Calculated properties

| crystal | space group | measured | functional | calculated minimum direct energy gap [eV] |
|---|---|---|---|---|
| scheelite-type YVO4 | I41/a | YVO4 (zircon, I41/amd): band gap = 3.8 eV (single crystal, optical absorption and reflectance) | HSE06 hybrid DFT | 4.534 |